## Cu1 O3 Y1 (R-3c, no. 167), +1.6% biaxial strain in (0001), no Poisson relaxation
HSE06 results
calculated band gap: 0.0 eV

## O3 Sn1 Zn1 (I4/mcm, no. 140)
M06-2X results
calculated band gap: 5.5 eV
observed: O3 Sn1 Zn1 (R-3): band gap = 3.7 eV (powder, optical absorption)

## Ge1 O6 Si1 Sn1 (P1, no. 1), +1.6% (010) biaxial strain
HSE06@PBE results
calculated band gap: 4.9 eV

## Ba3 Bi1 Na3 P2 (P-62m, no. 189), P = 3 GPa
HSE06 results
calculated band gap: 1.3 eV